First-principles data

yttrium orthoaluminate (space group R-3) | PBEsol | static ε_r 15.7; vs measured: YAlO3 (Pnma): static permittivity 16 (300 K, at 10 GHz)
ScGaAl2N4 (space group Cmmm) | PBEsol | static ε_r 32.4
KZrAsO₅ (space group C2/c) | PBEsol | static ε_r 21.4
RbZnAuS₂ (space group Cmme) | PBEsol | static ε_r 11.6
HfSi₅C₆ (space group R3), biaxial ε_∥ = -1.5%, (0001) plane | PBEsol | static ε_r 13.8
ScZn₂SbO₆ (space group R3), uniaxial [0001] strain of +2.4% | r2SCAN | static ε_r 19.1
La3YIn4S12 (space group Pm) | r2SCAN | static ε_r 23.1
Cs₂Li₂Cd₂Te₃Se (space group C2) | PBEsol | static ε_r 11.0
KAuS₂ (space group P4/mbm) | PBEsol | static ε_r 9.8
Rb₂CdF₂I₂ (space group I4/mmm) | SOGGA | static ε_r 7.8
Ca₂CdZnSe₄ (space group Amm2) | r2SCAN | static ε_r 8.2
MgSiO3 (space group P21/m) | LDA | static ε_r 6.0; vs measured: MgSiO3 (enstatite, Pbca): static permittivity 8 (typical rounded value, at MHz to GHz)
KNa₂BP₂ (space group I4/mmm) | PBEsol | static ε_r 12.2
Au₃NbSe₂Te₂ (space group Cmm2), lattice parameters set to Ag₃NbSe₂Te₂ values | r2SCAN | static ε_r 9.0
lutetium tantalate (space group I4₁/a) | PBEsol | static ε_r 26.1; vs measured: LuTaO4 (M'-type fergusonite, P2/a, P2/c): static permittivity 16.2 (ceramic, 300 K, infrared reflectivity fit)
Li₂SrCaSb₂ (space group P-3m1) | PBEsol (remark: doubtful) | static ε_r 24.8
SrHOI (space group P6₃mc), P = 1.5 GPa | r2SCAN+D4 | static ε_r 6.5
zinc sulphide (space group I4/m) | r2SCAN | static ε_r 7.5; vs measured: ZnS (phase not stated): static permittivity 8.37 (298 K, at 10 kHz)
Na3LiSr2Se4 (space group Cm) | r2SCAN | static ε_r 9.4
KTlO2 (space group P63/mmc) | r2SCAN+D3(BJ)-ATM | static ε_r 12.2
LiLa₂CuO₂Te₂ (space group P-4m2) | PBEsol | static ε_r 18.4
NaCd2InSe2S2 (space group Fmm2) | r2SCAN | static ε_r 8.5
Ag₂ZnCl₄ (space group I-42m) | PBEsol | static ε_r 6.7
ordered Mg₀.₄Cd₀.₆S (space group R-3m), biaxial ε_∥ = +2%, (10-10) plane | PBEsol (remark: doubtful) | static ε_r 27.7